First-principles data

* Ge<sub>3</sub>S<sub>5</sub> (space group No. 4): r²SCAN+rVV10 magnetic moment 0.00 μB/atom
* Ti<sub>2</sub>VAl(001) slab (space group No. 63): r2SCAN work function 4.48 eV
* Ba<sub>3</sub>Sn<sub>3</sub>Bi<sub>4</sub> (space group No. 166): r2SCAN formation energy -0.56 eV/atom
* GeSi<sub>2</sub>Te<sub>5</sub> (space group No. 14): r²SCAN+rVV10 formation energy -0.05 eV/atom
* YGa(BO<sub>3</sub>)<sub>2</sub> (space group No. 5): r²SCAN+rVV10 magnetic moment 0.00 μB/atom
* Ga<sub>3</sub>WN<sub>5</sub> (space group No. 7): r2SCAN formation energy -0.50 eV/atom
* Mg2Zn2SiN4 (space group P63cm): r2SCAN volume 11.3 Å³/atom
* Ga<sub>5</sub>RuO<sub>4</sub> (space group No. 10): r2SCAN volume 13.3 Å³/atom
* LaCuSi (space group No. 51), non-spin-polarized: r2SCAN volume 21.5 Å³/atom [measured: LaCuSi (P63/mmc): volume 21.41 Å³/atom (diffraction)]
* CsEu<sub>2</sub>F<sub>7</sub>(20-1) slab (space group No. 12): r²SCAN+rVV10 surface energy 0.49 J/m2
* Mn<sub>3</sub>BSb (space group No. 221): r2SCAN shear modulus 59 GPa, Young's modulus 149 GPa
* Fe<sub>4</sub>N (space group No. 139): PBEsol volume 10.0 Å³/atom [measured: Fe4N (P-43m): volume 10.89 Å³/atom (diffraction)]